With DFT-PBEsol, we obtain for cervantite (SbO2) a calculated least direct gap of 2.07 eV. When SbO2 (Pna21) is measured, the band gap is 3.26 eV (powder, UV-vis absorption at room temperature).
Calculations on B1 LiCl (single point on the r2SCAN geometry) with PBE0 yield a calculated least direct gap of 8.50 eV. Measurements on it find a band gap of 9.4 eV.
Calculations on NaI (Fm-3m) with HSE06+D3 yield a calculated least direct gap of 4.95 eV. As measured, NaI (Fm-3m) has a band gap of 5.8 eV.
With DFT-HSE06, we obtain for SbF3 (Ama2, No. 40) a calculated least direct gap of 6.17 eV.
Calculations on NH4Cl (P-43m, No. 215) with PBE+D3 yield a calculated least direct gap of 5.18 eV.
Calculations on stephanite (Ag5SbS4) (single point on the r2SCAN geometry) with CAM-B3LYP yield a calculated least direct gap of 4.22 eV. As measured, it has a band gap of 1.62 eV (stephanite, powder, diffuse reflectance spectroscopy).
With HLE17, we obtain for KInSe2 (potassium indium selenide) (C2/c, No. 15) (geometry: r2SCAN-rVV10) a calculated least direct gap of 2.14 eV. Experiment gives KInSe2 (C2/c) an optical gap of 2.71 eV (at an unstated temperature, from a Tauc plot of absorption, on a film).
With revPBE+D3, we obtain for YbCl2 (ytterbium chloride) (Pbca, No. 61) a calculated least direct gap of 1.17 eV.
With vdW-DF2, we obtain for ScSI (Pmmn, No. 59) a calculated least direct gap of 1.74 eV.
With LC-ωPBE, we obtain for foordite (SnNb2O6) (single point on the r2SCAN geometry) a calculated least direct gap of 7.44 eV.
With PBEsol-1/2, we obtain for NaYTe4O10 (P42/nbc, No. 133) (single point on the r2SCAN geometry) a calculated least direct gap of 4.58 eV.
With HSE06+D3, we obtain for SnGeS3 (P21/c, No. 14) a calculated least direct gap of 2.34 eV. When it is measured, the band gap is 2.23 eV.
With r²SCANh, we obtain for vacancy-ordered double perovskite Cs2SnBr6 (Fm-3m, No. 225) (geometry: r2SCAN-rVV10) a calculated least direct gap of 2.32 eV.
With G0W0 from HSE06, we obtain for Tl2CdSnSe4 (thallium cadmium tin selenide) (I-42m, No. 121) (geometry: r2SCAN-rVV10) a calculated least direct gap of 1.65 eV. When Tl2CdSnSe4 (I-42m) is measured, the band gap is 1.39 eV (optical).
With HSE06+D3, we obtain for OsGe2 (C2/m) a calculated least direct gap of 0.96 eV.
Calculations on K2Mn(SO4)2·2H2O (P-1, No. 2) with DFT-HSE06 yield a calculated least direct gap of 6.03 eV.